Zr6WPt (I4/mmm), -0.8% uniaxial strain along [110]
functional: PBEsol
remark: without LO-TO splitting
highest phonon wavenumber at q = 0 (without LO–TO splitting): 201 cm-1

hexagonal PbTe (P63/mmc), -2.4% biaxial strain parallel to (11-20)
functional: MACE-MPA-0 (machine-learned potential)
remark: without LO-TO splitting
highest phonon wavenumber at q = 0 (without LO–TO splitting): 100 cm-1
experiment: unstrained PbTe (Fm-3m): highest zone-centre phonon = 31.69 cm⁻¹ (300 K, zone-centre TO phonon)

trigonal Hf3PtS3Se5 (P3m1), -2% biaxial strain parallel to (0001)
functional: rVV10
remark: without LO-TO splitting
highest phonon wavenumber at q = 0 (without LO–TO splitting): 315 cm-1

ZrSi2-type HfGe2, -4.5% biaxial strain parallel to (010)
functional: r2SCAN
remark: without LO-TO splitting
highest phonon wavenumber at q = 0 (without LO–TO splitting): 277 cm-1

rhombohedral Ca2Co3Cu (R-3m)
functional: MACE-MPA-0 (machine-learned potential)
remark: without LO-TO splitting
highest phonon wavenumber at q = 0 (without LO–TO splitting): 201 cm-1

cubic ZrIrAuIn (F-43m)
functional: r2SCAN
remark: without LO-TO splitting
highest phonon wavenumber at q = 0 (without LO–TO splitting): 164 cm-1

Ag2HgSnS3Se (Cm), -1% uniaxial strain along [010]
functional: BEEF-vdW
remark: without LO-TO splitting
highest phonon wavenumber at q = 0 (without LO–TO splitting): 304 cm-1

Pt5InP (P4/mmm)
functional: PET-OMat-S (machine-learned potential)
remark: without LO-TO splitting
highest phonon wavenumber at q = 0 (without LO–TO splitting): 323 cm-1